DFT results

## Cu (space group Fm-3m)
PBEsol results
density of states within about 0.2 eV of the Fermi level: 0.296 states/eV per atom
mean Fermi velocity: 10.99 10⁵ m/s
shear modulus (Hill average): 58.81 GPa
Young's modulus (Hill average): 157.7 GPa
elastic constant C11: 205.5 GPa
elastic constant C44: 92.09 GPa
lab value: shear modulus 45 GPa (291 K), Young's modulus 124 GPa (bulk), C11 168.4 GPa (single crystal, 300 K, adiabatic), C44 75.3 GPa (fcc, single crystal, 298 K)

## α-Al2S3 (space group P61), +1% isotropic strain within the (0001) plane
PBE results
lattice constant a: 6.692 Å
lattice constant c: 17.22 Å
density: 2.241 g/cm³
mean distance to the nearest neighbour: 2.270 Å
shortest distance from S to its first shell of neighbours: 2.248 Å
longest distance from S to its first shell of neighbours: 2.490 Å
lab value: unstrained Al2S3 (P61): a = 6.423, c = 17.83 Å (single crystal, X-ray diffraction), density 2.37 g/cm³

## trigonal ClMn2P (space group P3m1), AFM stacking of FM (0001) layers
revPBE results
remark: doubtful: it includes the strain energy of another functional's geometry
energy relative to the ferromagnetic start: 130.4 meV per Mn atom

## EuGe2 (space group P6/mmm)
r2SCAN results
mean Fermi velocity: 3.365 10⁵ m/s
largest spin moment on one atom: 6.475 μB

## MnZn4S5 (space group P3m1), P3m1 order with 20% unlike pairs
PBE results
net magnetic moment: 0.50 μB per atom

## orthorhombic HfO8Si2Zr (space group Pmm2)
PBEsol results
volume: 9.5 Å³ per atom

## rhombohedral P2PbSi (space group R3m), at 1 GPa
rev-vdW-DF2 results
lattice constant a: 3.737 Å
lattice constant c: 25.19 Å
density: 4.861 g/cm³
mean distance to the nearest neighbour: 2.350 Å
shortest distance from Si to its first shell of neighbours: 2.204 Å
longest distance from Si to its first shell of neighbours: 2.353 Å

## monoclinic CdS3SeZn3 (space group Pm)
PBEsol+D3 results
hole mass (harmonic mean over directions): 0.353 m_e

## SnSi7 (space group R3m)
PBE results
formation energy: 0.09 eV per atom

## triclinic TlInV2O8 (thallium indium vanadium oxide) (space group P-1)
PBE+U results
formation energy: -2.00 eV per atom

## cubic AlLaO3, strained +3.38% in shear between [001] and [110]
PBE results
mean distance to the nearest neighbour: 2.058 Å
shortest distance from O to its first shell of neighbours: 1.906 Å
longest distance from O to its first shell of neighbours: 1.907 Å

## cubic intermetallic MnZn (space group Pm-3m)
PBE results
remark: not the ground state
net magnetic moment: 1.47 μB per atom

## NaCl-type OSm
SevenNet-l3i5 (machine-learned potential) results
remark: without LO-TO splitting
highest zone-center phonon frequency: 278 cm⁻¹

## zincblende TeZn, -0.8% isotropic strain within the (001) plane
PBEsol results
remark: doubtful
mean electronic relative permittivity: 9.090
long-wavelength refractive index (mean over directions): 3.015
lab value: unstrained TeZn (F-43m): electronic permittivity 7.28 (300 K), refractive index 3.1 (300 K, near band gap, long-wavelength side)

## Mg2SnSiO6 (space group R3), +2.25% biaxial strain in the (10-10) plane
PBE0@PBE results
computed smallest direct gap: 5.672 eV

## Ru4GePb (space group P-6)
PBEsol results
density of states within about 0.4 eV of the Fermi level: 1.397 states/eV per atom
spin polarisation near the Fermi level: -3.58 %
largest spin moment on one atom: 0.208 μB

## paraelectric LiNbO3 (space group R-3c), -3% isotropic strain within the (0001) plane
PBEsol results
lattice constant a: 5.024 Å
lattice constant c: 13.98 Å
density: 4.822 g/cm³
mean distance to the nearest neighbour: 1.890 Å
shortest distance from Li to its first shell of neighbours: 1.871 Å
longest distance from Li to its first shell of neighbours: 1.871 Å
lab value: unstrained LiNbO3 (R-3c): a = 5.138, c = 13.499 Å (diffraction); unstrained LiNbO3 (R3c): density 4.64 g/cm³ (298 K)

## geikielite (MgTiO3) (space group R-3), +1% biaxial strain in the (0001) plane
PBE results
remark: doubtful
hole mass (harmonic mean over directions): 2.232 m_e

## rhombohedral YIn2GaO6 (yttrium indium gallium oxide) (space group R3), keeping the BiIn2GaO6 lattice
PET-MAD-S 1.6 (machine-learned potential) results
shear modulus (Hill average): 64.06 GPa
Young's modulus (Hill average): 167.9 GPa
elastic constant C11: 271.0 GPa
elastic constant C12: 132.6 GPa
elastic constant C13: 87.63 GPa
elastic constant C33: 201.4 GPa

## trigonal Mg6S5Se (space group P3m1)
PBEsol results
static dielectric constant: 6.8

## orthorhombic AlAs4In6Sb3 (space group Imm2), -1% isotropic strain within the (001) plane
PBE+D3(BJ) results
volume: 30.4 Å³ per atom

## β-NiZn (space group Pm-3m), -3.6% uniaxial strain along [001], other dimensions held
PBEsol results
remark: doubtful
energy relative to the unstrained cell: 9.070 meV/atom

## InGa3Se2S2 (space group P3m1), -1.5% uniaxial strain along [1-100]
PBE+D3(BJ) results
remark: without LO-TO splitting
highest zone-center phonon frequency: 324 cm⁻¹

## orthorhombic AlBN2 (space group Pmc21), under uniaxial strain of +3% in the [100] direction
PBEsol results
lattice constant a: 2.901 Å
lattice constant b: 4.990 Å
lattice constant c: 4.533 Å
density: 3.330 g/cm³
mean distance to the nearest neighbour: 1.666 Å
shortest distance from Al to its first shell of neighbours: 1.854 Å